GGA-PBEsol gives a neutral Al-on-Ga antisite (Al_Ga) in Al2GaInO6 (R3, #146) (40-atom simulation cell) an average outward breathing displacement of the defect's nearest neighbours of -0.052 Å and a largest host-atom relaxation distance of 0.063 Å.
revPBE gives the (10-10) AuPd surface (R-3m, #166) (slab thickness = 4.9 Å) (remark: doubtful: it includes the strain energy of another functional's geometry) a surface energy σ of 1.2 J m-2.
r²SCAN+rVV10 gives a neutral Zr vacancy in D019 ZrNi3 (P63/mmc) (24-atom cell, Ni-rich) (remark: doubtful: it includes the strain energy of another functional's geometry) a defect formation energy of 3.7 eV.
rigid-ion Morse (force field) gives cobalt titanate (R-3, #148) an atomic volume of 11 Å^3/atom. In experiments on it, the volume is 10.27 Å³/atom (diffraction).